First-principles data

orthorhombic TlNb8 in Fmmm, orthorhombic, cell parameters taken from Nb8Al by r2SCAN => DOS within ~0.2 eV of E_F 0.846 states/eV per atom
orthorhombic Cu3Ni2Zr in Cmmm, orthorhombic by vdW-DF2 => atomic volume 15 Å³/atom
trigonal Sr2SCl2 in P-3m1, trigonal by rVV10 (remark: doubtful: it relaxed to a cell whose proportions differ from the given one's by over 8%) => lowest Γ-point phonon frequency excluding acoustic modes (imaginary reported as negative) 79.25 cm-1
hexagonal GaPdV in P-62m, hexagonal by BEEF-vdW (remark: doubtful) => enthalpy of formation -0.2 eV/atom
tetragonal ordered YAl0.5Ga0.5O2S in I4mm, tetragonal by RPA@r2SCAN => enthalpy of formation -2.9 eV/atom
fluorite-type cobalt disilicide, uniaxial strain ∥ [111]: -3% by GFN1-xTB (tight binding) => atomic volume 14 Å³/atom; vs experimental value: unstrained CoSi2 (Fm-3m): volume = 12.87 Å³/atom (diffraction)
triclinic Nb2Pd3O8 in P-1, triclinic by PBEsol (remark: doubtful) => directionally averaged hole effective mass (harmonic mean) 1.852 mₑ
tetragonal Cr3V2 in I4/mmm, tetragonal by HISS => atomic volume 12 Å³/atom
orthorhombic RhZnScO4 in Imma, orthorhombic, +0.75% biaxial strain parallel to (100) by evGW0@r2SCAN => calculated bandgap energy 2.4 eV
monoclinic ordered In0.5Ga0.5SeI in Cm, monoclinic by HSE06+D3(BJ) => calculated bandgap energy 2.0 eV
cubic CrMoV2 in F-43m, cubic, -1.5% biaxial strain parallel to (001) by PBEsol => lowest Γ-point phonon frequency excluding acoustic modes (imaginary reported as negative) 245.9 cm-1
trigonal Ga4NP2Sb in P3m1, trigonal by HSE06 => enthalpy of formation -0.1 eV/atom
1T-SiTe2 in P-3m1, +1% uniaxial strain along [11-20] by r2SCAN+D3(BJ) => atomic volume 28 Å³/atom
tetragonal B2NP in P-4m2, tetragonal by PBEsol => enthalpy of formation -0.4 eV/atom
tetragonal ZnZrCd in P4/nmm, tetragonal by HSEsol => calculated bandgap energy 0.0 eV
monoclinic AlAgAu2 in C2/m, monoclinic, cell parameters taken from Au2AgZn by HSE06 => DOS within ~0.2 eV of E_F 0.216 states/eV per atom, average band velocity magnitude at E_F 11.18 10⁵ m/s
rock-salt SrO in Fm-3m, +1.5% uniaxial strain along [001] by HSE06 => calculated E_g^dir 4.829 eV; vs experimental value: unstrained SrO (NaCl structure, Fm-3m): smallest direct gap = 5.79 eV (2 K, at X)
Ge3Si in P3m1 by GW (G0W0 from HSE06) => calculated bandgap energy 1.0 eV
monoclinic TaRbSCl4 in C2, monoclinic by r2SCAN => ε_s 6
orthorhombic FeMn in Cmmm, orthorhombic by PET-OMat-S (machine-learned potential) (remark: without LO-TO splitting) => highest-frequency Γ mode without LO–TO splitting 272 cm-1
hexagonal CoCN2 (cobalt cyanamide) in P63/mmc, hexagonal, under biaxial strain of -3% in the (0001) plane, other dimensions fixed by PBEsol => lowest Γ-point phonon frequency excluding acoustic modes (imaginary reported as negative) 75.69 cm-1
CaLaPdAg in F-43m by MACE-MPA-0 (machine-learned potential) => Hill-averaged shear modulus G_H 16.49 GPa, E_VRH 44.41 GPa, C11 77.00 GPa, C12 34.05 GPa, C44 13.80 GPa, Hill-averaged Poisson ratio 0.347
rhombohedral LaFClI in R3m, rhombohedral, -1.5% biaxial strain parallel to (0001) by r2SCAN+D3(BJ) (remark: without LO-TO splitting) => highest-frequency Γ mode without LO–TO splitting 331 cm-1
CaSeO4 in I-4 by r2SCAN (remark: without LO-TO splitting) => highest-frequency Γ mode without LO–TO splitting 901 cm-1
tetragonal ordered K0.5Li0.5AlSi in P4mm, tetragonal by r2SCAN+rVV10 => DOS within ~0.2 eV of E_F 0.119 states/eV per atom
tetragonal ordered Rb3Au2Br0.5Cl0.5 in I4/mmm, tetragonal by MACE-MPA-0 (machine-learned potential) => C44 4.42 GPa, Hill-averaged Poisson ratio 0.263, longitudinal sound speed in the polycrystalline material 1.962 km s⁻¹, polycrystalline transverse sound velocity 1.113 km s⁻¹, θ_D from elastic constants 112.1 K
monoclinic Al2NiS4 in C2/m, monoclinic by LDA (remark: doubtful: it includes the strain energy of another functional's geometry) => enthalpy of formation -0.9 eV/atom
monoclinic ordered In0.75Al0.25Sb in Pm, monoclinic by GW (G0W0 from HSE06) => calculated E_g^dir 0.847 eV
triclinic ordered Na0.5Li0.5NiO2 in P-1, triclinic by LDA+U+SOC => net magnetization 0.2 Bohr magnetons per atom
rhombohedral Cu3PtTa2 in R-3m, rhombohedral by HSEsol => atomic volume 14 Å³/atom
cubic ZrAg3KSe4 in P-43m, cubic, +1.6% [110] uniaxial strain, lateral dimensions fixed by r2SCAN => lowest Γ-point phonon frequency excluding acoustic modes (imaginary reported as negative) 36.92 cm-1
tetragonal Zn2TiSi in P4/mmm, tetragonal by HSE06 => C13 66.92 GPa, C33 219.3 GPa, C44 84.68 GPa, Hill-averaged Poisson ratio 0.232, longitudinal sound speed in the polycrystalline material 6.188 km s⁻¹, polycrystalline transverse sound velocity 3.656 km s⁻¹